1. LaLiTe2 (P3m1): r2SCAN+rVV10 V/N 34.5 A^3/atom
2. AlHg2Pt5Si7 (R3m): r²SCAN V/N 17.2 A^3/atom
3. NiNb7S16 (P21/m): r2SCAN+rVV10 V/N 19.4 A^3/atom
4. Ga4Zn3HgAs4Te4 (Pm): r2SCAN+rVV10 V/N 25.8 A^3/atom
5. InTa2S4 (Pmm2): r²SCAN V/N 22.1 A^3/atom
6. Ta2Ti2Al3La4Ba2CsO22 (P2_1/c): r²SCAN V/N 13.1 A^3/atom
7. AgPtW (P4/nmm), non-spin-polarized: r²SCAN V/N 16.0 A^3/atom
8. Cu4V5 (I4/mmm): r²SCAN V/N 12.7 A^3/atom
9. K4Li25 (I-43m): r²SCAN V/N 27.6 A^3/atom
10. In9CsAs8Te2 (I-4m2): r²SCAN V/N 30.8 A^3/atom
11. Pb3SnO6 (R3): r²SCAN V/N 14.5 A^3/atom
12. SnTh2S5 (Pnma): r²SCAN V/N 23.3 A^3/atom
13. Cu3YSr2O6 (P4/mmm): r²SCAN V/N 13.7 A^3/atom
14. Ba3WO6 (Fm-3m): r2SCAN+rVV10 V/N 17.2 A^3/atom
15. Sn4Ir2GeSi (P2_1): r²SCAN V/N 20.7 A^3/atom
16. GaMg2NaTe4 (Pc): r2SCAN+rVV10 V/N 33.7 A^3/atom
17. KBa7In4Nb4O24 (P-43m): r²SCAN V/N 14.3 A^3/atom
18. W2PaBaN6 (Cmcm): r2SCAN+rVV10 V/N 15.4 A^3/atom
19. Nb2LaO6 (C2/m): r²SCAN V/N 14.2 A^3/atom
20. Sr8K2Te9 (P4/nmm): vdW-DF-cx V/N 36.8 A^3/atom
21. Os5MnHf6 (Immm): r²SCAN V/N 16.8 A^3/atom
22. Be4YHo3Si4 (P-3m1): r²SCAN V/N 17.2 A^3/atom
23. Rh2ScSi2 (I4/mmm): r²SCAN V/N 15.4 A^3/atom
24. ZrO2 (P21/m): r²SCAN V/N 11.8 A^3/atom [experiment: ZrO2 (P21/c): volume = 11.88 Å³/atom (diffraction)]
25. Th5N6 (Cmcm): r²SCAN V/N 17.2 A^3/atom
26. Sr4Ba3Ge13 (P2_1/m): r²SCAN V/N 27.1 A^3/atom
27. V4Re2Si4O25 (P-1): r2SCAN+rVV10 V/N 14.8 A^3/atom
28. Ag3Pd (Pm-3m): r²SCAN V/N 16.6 A^3/atom
29. Fe14Ca4O25 (P321): r2SCAN+U V/N 11.5 A^3/atom
30. PbNi2Co15 (P4/nmm): r²SCAN V/N 11.9 A^3/atom
31. Ti2RuCu (P4/mmm): r²SCAN V/N 14.3 A^3/atom
32. NiCe4Sb4 (P6_3/mmc): r²SCAN V/N 30.2 A^3/atom